Calculated properties

Ta6NiPt3 in Amm2, -0.75% biaxial strain in the (100) plane / GGA-PBEsol / density of states within about 0.2 eV of the Fermi level 0.755 states/eV per atom / energy relative to the unstrained cell 2.328 meV/atom / mean in-plane stress, positive in tension -3.220 GPa
VMnGa in #107 / GGA-PBEsol / density of states within about 0.2 eV of the Fermi level 1.047 states/eV per atom / mean Fermi velocity 2.094 10⁵ m/s / shear modulus (Hill average) 93.81 GPa / Young's modulus (Hill average) 243.4 GPa / elastic constant C11 318.1 GPa / elastic constant C12 154.4 GPa
SnGe2 in #164, +0.5% biaxial strain in the (0001) plane / BEEF-vdW / density of states within about 0.2 eV of the Fermi level 0.078 states/eV per atom / energy relative to the unstrained cell 0.357 meV/atom / mean in-plane stress, positive in tension 0.511 GPa
Zr4PdAu in #65 / AM05 / density of states within about 0.2 eV of the Fermi level 0.632 states/eV per atom
YMnSi in P4/nmm / DFT-LDA / density of states within about 0.2 eV of the Fermi level 0.883 states/eV per atom / spin polarisation near the Fermi level -31.13 % / largest spin moment on one atom 1.902 μB
Ti3S5Se in P3m1 / DFT-LDA / density of states within about 0.2 eV of the Fermi level 0.642 states/eV per atom
CaLu3 in P-6m2 / AM05 / density of states within about 0.2 eV of the Fermi level 1.620 states/eV per atom / mean Fermi velocity 1.455 10⁵ m/s
Sc2IrCu in #225, +2.4% biaxial strain in the (110) plane, other dimensions held / MGGAC / density of states within about 0.2 eV of the Fermi level 0.561 states/eV per atom / mean Fermi velocity 4.845 10⁵ m/s
YPt2B2C in #139 / MS2 / density of states within about 0.2 eV of the Fermi level 0.324 states/eV per atom
V2CuC in R3m / SOGGA / density of states within about 0.2 eV of the Fermi level 0.919 states/eV per atom / mean Fermi velocity 2.326 10⁵ m/s
RuO2 in #136, +1.12% shear strain between [100] and [001] / DFT-LDA / density of states within about 0.2 eV of the Fermi level 0.585 states/eV per atom / energy relative to the unstrained cell 0.464 meV/atom / shear stress 1.311 GPa
RuIr in #129 / HSEsol / density of states within about 0.2 eV of the Fermi level 0.712 states/eV per atom / mean Fermi velocity 7.806 10⁵ m/s
ThCr2Si2-type LaCo2P2 in I4/mmm, at 6 GPa / vdW-DF2 / density of states within about 0.2 eV of the Fermi level 0.776 states/eV per atom / spin polarisation near the Fermi level 33.79 % / largest spin moment on one atom 0.420 μB; vs experiment: LaCo2P2 (tetragonal ThCr2Si2-type, I4/mmm) at ambient pressure: ordered moment 0.44 μB (for Co, neutron powder diffraction)
ZrTi2W in #123 / GGA-PBEsol / density of states within about 0.2 eV of the Fermi level 1.545 states/eV per atom / mean Fermi velocity 3.111 10⁵ m/s / Drude plasma energy (mean over directions) 5.351 eV / Drude plasma energy (in the basal plane) 5.763 eV / Drude plasma energy (along c) 4.415 eV / resistivity times mean free path, ρλ (mean over directions) 6.064 10⁻¹⁶ Ω m²
InBSb2 in R3m / MS-PBEl / density of states within about 0.2 eV of the Fermi level 0.313 states/eV per atom
Heusler Ni2ZnGe / GGA-PBEsol / density of states within about 0.2 eV of the Fermi level 0.476 states/eV per atom / mean Fermi velocity 6.365 10⁵ m/s / Drude plasma energy (mean over directions) 6.780 eV / resistivity times mean free path, ρλ (mean over directions) 7.147 10⁻¹⁶ Ω m²